First-principles data

| Formula | Space group | System | Method | Calculated energy band gap [eV] | measured |
|---|---|---|---|---|---|
| AlHfPd2 | P4/mmm | - | HSE06 | 0.00 | AlHfPd2 (L2_1, Fm-3m): band gap 0 eV (a metal, no gap) |
| D022 TaAl$_3$ | - | -1% (100) biaxial strain | HSE06 | 0.00 | unstrained TaAl3 (I4/mmm): band gap 0 eV (metallic, no gap) |
| tetragonal Nb$_2$TiMo$_2$ | I4/mmm | - | HSE06 | 0.00 | - |
| delafossite ScCuO$_2$ | R$\bar{3}$m | - | sX-LDA | 4.10 | optical gap 3.88 eV (3-layer polytype, powder, UV-vis absorption spectra) |
| rhombohedral Ca$_3$Sb$_2$S$_4$Te$_2$ | R$\bar{3}$m | +0.75% (0001) biaxial strain | HSE06+D3(BJ) | 1.31 | - |
| orthorhombic ZrMoS$_4$ | Pmmn | - | rVV10 | 0.00 | - |
| tetragonal Y$_2$ScInN$_4$ | P4mm | -2% (001) biaxial strain | TASK | 1.30 | - |
| trigonal RbTlS | P3m1 | - | HLE17 | 2.29 | - |
| PbO | Pnma | -3% biaxial strain in the (100) plane | HSE06 | 2.40 | unstrained PbO (tetragonal alpha-PbO, P4/nmm): band gap 1.9 eV (optical measurement) |
| cubic TaRu$_2$Ge | Fm$\bar{3}$m | - | PBEsol+DMFT | 0.00 | - |
| trigonal CaCd$_2$Sb$_2$ | P$\bar{3}$m1 | pressurized to 8 GPa | HSE06 | 0.79 | - |
| chalcopyrite ZnSiP2 | I-42d | - | PBE0 | 2.65 | band gap 2.1 eV (chalcopyrite, earlier experiments on single crystals) |
| tetragonal ReAg$_8$ | I4/mmm | - | optB86b-vdW+SOC | 0.00 | - |
| tetragonal Cs$_2$MgCl$_4$ | I4/mmm | - | MN12-SX | 5.50 | - |
| hexagonal K$_3$BO$_3$ | P6$_3$/m | in the unit cell of Tl$_3$BO$_3$ | LDA | 1.06 | - |
| tetragonal In$_4$AsPBi$_2$ | I$\bar{4}$ | +1.5% (001) biaxial strain | sX-LDA | 0.00 | - |
| monoclinic Ag$_2$CdGeSe$_2$Te$_2$ | C2 | - | BLYP | 0.00 | - |
| rhombohedral Ra$_2$LaSbO$_6$ | R$\bar{3}$ | +1.5% uniaxial deformation along [11$\bar{2}$0], cell otherwise fixed | HSE06 | 5.42 | - |
| orthorhombic HfZrO$_4$ | Cmmm | - | DSH | 6.26 | - |
| cubic Li$_3$As | Fm$\bar{3}$m | - | HSE06 | 1.82 | - |
| tetragonal Ag$_2$Cu | I4/mmm | - | r2SCAN+D3(BJ) | 0.00 | - |
| cubic Ba$_2$ZrPbO$_6$ | Fm$\bar{3}$m | - | HSE06 | 3.85 | - |
| orthorhombic Ti$_3$Ta$_3$Si$_4$ | Amm2 | - | HSE06 | 0.00 | - |
| hafnon (HfSiO$_4$) | - | - | HSE06 | 7.24 | HfSiO4 (amorphous): band gap 6.0 eV |
| tetragonal YPtP$_2$ | I$\bar{4}$m2 | - | r2SCAN+rVV10 | 0.00 | - |
| monoclinic Ag$_3$SiF$_7$ | Cm | +1.5% (100) biaxial strain | DD-r2SCANH+SOC | 4.97 | - |
| cubic CaMg$_3$Se$_4$ | Pm$\bar{3}$m | - | WC | 1.51 | - |
| cubic BaIBr | F$\bar{4}$3m | - | HSE06+D3 | 5.19 | BaIBr (Pnma): band gap 5.58 eV (measured exciton peak) |
| trigonal HgSbAs | P3m1 | - | HSE06 | 0.00 | - |
| tetragonal Rb$_2$CdO$_2$ | I4/mmm | - | PBEsol+D3(BJ) | 1.66 | - |
| monoclinic CdZn$_3$Se$_2$Te$_2$ | Pm | - | r²SCAN | 1.08 | - |
| trigonal Be$_3$Zn$_5$S$_7$Se | P3m1 | - | DD-r2SCANH | 3.83 | - |